First-principles data

MgIn2SnAs4 (I-42m), at 2 GPa; DFT-r2SCAN; V/N: 27.1 Å³ per atom
GaAlCu2I8 (#5); PET-MAD-S 1.6 (machine-learned potential); V/N: 37.0 Å³ per atom
In3Al3P5Bi (Cm); PET-OMat-S (machine-learned potential); V/N: 25.3 Å³ per atom
Ag3BiSe4 (C2/m); HISS; V/N: 23.5 Å³ per atom
K2AlH5 (P4/mmm); DFT-PBEsol; V/N: 15.0 Å³ per atom
chalcopyrite SnCdSb2, +1.2% biaxial strain in the (100) plane; PET-MAD-S 1.6+D3(BJ) (machine-learned potential); V/N: 34.6 Å³ per atom
rock-salt indium(III) arsenide (#225); DFT-HSE06; V/N: 22.8 Å³ per atom; vs experiment: InAs (F-43m): volume 27.79 Å³/atom (diffraction)
Hg2Mg2S3Se (#160), -3% biaxial strain in the (11-20) plane; DFT-r2SCAN; V/N: 24.4 Å³ per atom
D022 Ga3Nb; HSEsol; V/N: 15.3 Å³ per atom; vs experiment: volume 15.65 Å³/atom (293 K, diffraction)
MgCd2S2Te (P3m1); SevenNet-l3i5 (machine-learned potential); V/N: 28.3 Å³ per atom
Ga5InP6 (#25); GFN1-xTB (tight binding); V/N: 22.9 Å³ per atom
LuSBr (#59); r2SCAN+rVV10; V/N: 27.6 Å³ per atom
Te2SbAsI2 (#6); HSE06+D3(BJ); V/N: 32.3 Å³ per atom
In2Al2PAs3 (#12), +2.4% biaxial strain in the (001) plane; DFT-PBEsol; V/N: 20.3 Å³ per atom
Li3H3I2ClBr3 (#8), -0.5% biaxial strain in the (001) plane; DFT-PBEsol; V/N: 24.3 Å³ per atom
Sr2CuO3 (distrontium copper trioxide) (#71), +2.4% biaxial strain in the (001) plane; DFT-r2SCAN; V/N: 15.0 Å³ per atom; vs experiment: unstrained Sr2CuO3 (Immm): volume 14.54 Å³/atom (diffraction)